At the HSE06+D3(BJ) level, rhombohedral LaAlO3 in R-3c (+3% uniaxial strain along [0001]) shows a calculated band gap of 5.41 eV. As measured, unstrained LaAlO3 (perovskite, R-3c) has a band gap of 5.6 eV.

According to HSEsol, tetragonal ordered Hf₀.₅Ti₀.₅S₂ in I4̄m2 (under biaxial strain of +1.5% in the (100) plane) has a calculated band gap of 0.54 eV.

According to HSE06@PBE, cubic aluminium trifluoride (under biaxial strain of +2% in the (001) plane, other dimensions fixed) has a calculated band gap of 9.71 eV. As measured, unstrained AlF3 (R-3c) has a band gap of 11.0 eV (approximate value).

According to GGA-PBE, orthorhombic AuTe₂Cl in Cmcm (at 2 GPa) has a calculated band gap of 0.00 eV.

At the GW (G0W0@PBE) level, wurtzite aluminium antimonide shows a calculated band gap of 1.58 eV. Measurements on AlSb (F-43m) find a band gap of 1.58 eV (indirect).

At the GGA-PBE level, orthorhombic MnCo₂Ni in Pmma shows a calculated band gap of 0.00 eV.

At the GGA-PBE level, tetragonal CdZn₂S₃ in I4̄m2 (under biaxial strain of +1% in the (001) plane) shows a calculated band gap of 1.53 eV.

At the GGA-PBE level, tetragonal ordered Sc₀.₅In₀.₅N in P4/mmm shows a calculated band gap of 0.44 eV.

At the HSE level, hexagonal germanium(IV) oxide shows a calculated band gap of 5.34 eV. In experiments on it, the band gap is 6.6 eV (hexagonal, quartz type).

According to r²SCAN, monoclinic ordered Sb₂Se₀.₅Te₂.₅ in C2/m (uniaxial strain ∥ [100]: -1.5%, transverse dimensions constant) has a calculated band gap of 0.00 eV.

According to r²SCAN, cubic Ca₃BaS in Pm3̄m has a calculated band gap of 0.00 eV.

According to r²SCAN, tetragonal Ag₂AlInTe₄ in I4̄ has a calculated band gap of 1.06 eV.

At the GW (G0W0@PBE) level, ScTaO4 in P-4m2 shows a calculated band gap of 4.04 eV.

At the HSEsol level, a 2D sheet of HfWS₂Se₂ (lattice parameters set to HfZrS₂Se₂ values) shows a calculated band gap of 0.00 eV.

At the LDA level, Ti2S3Se in P-3m1 (on the lattice of Hf2S3Se) (remark: doubtful: the gap is so narrow that the bands may be crossed or inverted) shows a calculated band gap of 0.03 eV.

According to GGA-PBEsol, trigonal Pd₆Si₂Ge in P3 has a calculated band gap of 0.00 eV.

At the GLLB-SC level, trigonal ordered MoS₀.₂₅Se₁.₇₅ in P3m1 shows a calculated band gap of 0.92 eV.

At the HSE06@PBE level, M'-type yttrium orthotantalate (under biaxial strain of -0.8% in the (001) plane) shows a calculated band gap of 5.92 eV. Experiment gives YTaO4 (P2/c) an optical gap of 5.1 eV (at an unstated temperature, from absorption and luminescence, on a powder).

At the HSE level, trigonal ordered Ga₀.₅Al₀.₅N in P3m1 shows a calculated band gap of 4.11 eV.

At the LDA level, cubic AgI (silver monoiodide) in Fm3̄m (under biaxial strain of +1.6% in the (001) plane, other dimensions fixed) shows a calculated band gap of 0.28 eV. Measurements on unstrained AgI (wurtzite, P63mc) find a band gap of 2.8 eV (300 K).

At the r²SCAN level, trigonal ordered ZnSe₀.₇₅Te₀.₂₅ in P3m1 shows a calculated band gap of 1.12 eV.

At the MS2 level, monoclinic In₂AlPAs₂ in Cm (at 8 GPa) shows a calculated band gap of 1.51 eV.

According to r²SCAN, monoclinic TaW₂MoSi₈ in P2/m has a calculated band gap of 0.00 eV.

According to WC, trigonal CuZnS₂ in P3m1 (under biaxial strain of +2% in the (0001) plane) has a calculated band gap of 0.00 eV.